{"formula": "ordered TlSe₀.₅S₀.₅", "sg": "Ima2", "xc": "optB86b-vdW", "electron band mass [m₀]": 0.25}
{"formula": "AuScSSe", "sg": "P3m1", "case": "two-dimensional structure, number of layers: 3", "xc": "PBE+D3(BJ)", "mean NN distance [Å]": 2.474, "out-of-plane distance between the outermost atoms [Å]": 16.18, "mean interlayer distance [Å]": 6.344}
{"formula": "ordered Ge₀.₅Si₂.₅N₄", "sg": "I4̄", "case": "S replacing N (S_{N}) (next to 1 Ge and 2 Si), 1 in every 16 substituted", "xc": "LDA", "remark": "doubtful: it includes the strain energy of another functional's geometry", "substitutional energy [eV]": 4.9}
{"formula": "SnSe₂", "case": "neutral Sn-on-Se antisite (Sn_{Se}) in a sheet, in-plane strain εxx = εyy = +1.5%, 36 atoms per cell", "xc": "HSE", "remark": "doubtful", "IP [eV]": 5.6}
{"formula": "ZrMoN2", "sg": "P-6m2", "xc": "GGA-PBE", "atomic volume [Å3/atom]": 11}
{"formula": "ordered CdS₀.₂₅Se₀.₇₅", "sg": "Pm", "case": "As replacing Se (As_{Se}) (site 3 of 3), 16.7% As doping", "xc": "GGA-PBEsol", "unit-cell edge length a [Å]": 6.980, "unit-cell edge length b [Å]": 4.177, "cell parameter along the c axis [Å]": 7.410, "average of the 4 shortest interatomic distances from the doping site [Å]": 2.579, "ΔV_atom/V_atom [%]": -0.418}
{"formula": "NbMoSSe₃", "sg": "P3m1", "case": "Cl replacing S (Cl_{S}) (next to 3 Nb), 1 in every 6 substituted", "xc": "r2SCAN+D3(BJ)", "substitutional energy [eV]": -0.7}
{"formula": "ZnTe", "case": "(110) slab, t_film = 19.3 Å", "xc": "PET-MAD-S 1.6 (machine-learned potential)", "surface formation energy [J/m^2]": 0.4, "observed": "surface energy 0.56 J/m² ((110) face, fracture energy, fracture experiments)"}
{"formula": "PdNi", "sg": "Pmmn", "case": "(100) slab, t_film = 9.4 Å", "xc": "vdW-DF-cx", "net magnetic moment μ [Bohr magnetons per atom]": 0.5}
{"formula": "TaNb₂C₃", "sg": "P3̄m1", "case": "(101̄0) slab, t_film = 5.5 Å", "xc": "GGA-PBE", "E_vac − EF [eV]": 4.0}
{"formula": "ordered Zr₀.₂₅Ti₀.₇₅O₂", "sg": "Cm", "xc": "GGA-PBEsol", "unit-cell edge length a [Å]": 10.55, "unit-cell edge length b [Å]": 3.837, "cell parameter along the c axis [Å]": 7.650}
{"formula": "ZrO2", "sg": "Pca21", "case": "(100) surface, 7.9 Å film", "xc": "SevenNet-l3i5+D3(BJ) (machine-learned potential)", "remark": "doubtful: the cells may differ in a second way, such as a distortion that only some of them made, so their differences needn't come from the stated change", "surface formation energy [J/m^2]": 1.5, "observed": "ZrO2 (monoclinic, P21/c): mean surface energy 3.4 J/m² (surface enthalpy, anhydrous surface, averaged over facets, calorimetry on nanoparticles)"}
{"formula": "ZnV₂O₆", "sg": "C2", "case": "Hf replacing vanadium (Hf_{V}), 1 in every 8 substituted", "xc": "r²SCAN", "cell spin magnetic moment [μB]": 1, "largest on-site spin moment [μB]": 0.419}
{"formula": "Ba4Sr", "case": "(100) film, about 11 Å thick ({210} on the underlying cubic axes), with La for the outermost Ba", "xc": "revPBE", "calculated bandgap [eV]": 0.0}
{"formula": "AuGa", "sg": "Pnma", "case": "(001) slab, t_film = 6.3 Å", "xc": "rVV10", "remark": "doubtful: it includes the strain energy of another functional's geometry", "surface formation energy [J/m^2]": 0.9}
{"formula": "ThCd3", "sg": "P63/mmc", "xc": "GGA-PBEsol", "softest optical mode frequency at q = 0 (negative if unstable) [cm⁻¹]": 35.40}
{"formula": "B₃P₂N", "sg": "Cmcm", "case": "two-dimensional structure, number of layers: 2", "xc": "r²SCAN", "IP [eV]": 4.6}
{"formula": "Cd₂SiO₄", "sg": "Pbam", "xc": "GGA-PBE", "enthalpy of formation [eV/atom]": -1.6}
{"formula": "InBi", "sg": "P4/nmm", "case": "(001) surface, 14.7 Å film", "xc": "PET-OMAD-S (machine-learned potential)", "surface formation energy [J/m^2]": 0.2}
{"formula": "CuTaS₃", "sg": "Pnma", "xc": "HSE", "remark": "doubtful: the step to a band edge, which was taken from another method's bands, may not hold here", "calculated bandgap [eV]": 1.1, "observed": "band gap 1.24 eV (photoluminescence)"}
{"formula": "α′-Ag3In", "sg": "Pm-3m", "case": "Cd substituting for In, 1 in 8", "xc": "LDA", "remark": "doubtful: it includes the strain energy of another functional's geometry", "substitutional energy [eV]": -0.1}
{"formula": "ordered TiPtGe₀.₇₅Si₀.₂₅", "sg": "Amm2", "case": "neutral missing Ge atom (V_{Ge}) (site 2 of 2), 24-site supercell, all Δμ = 0 relative to the elemental phases", "xc": "GGA-PBEsol", "ΔEf [eV]": 4.1}
{"formula": "ordered Mg₀.₂₅Zn₀.₁₂₅Cd₀.₆₂₅O", "sg": "Pm", "xc": "r²SCAN", "hole effective mass (harmonic mean over directions) [m₀]": 0.544, "ΔH_mix relative to MgZn₃O₄ (Pm) and MgCd₃O₄ (Pm) [meV/atom]": 7.845}
{"formula": "orthorhombic NiGe", "xc": "LDA", "remark": "doubtful: it includes the strain energy of another functional's geometry", "enthalpy of formation [eV/atom]": -0.4}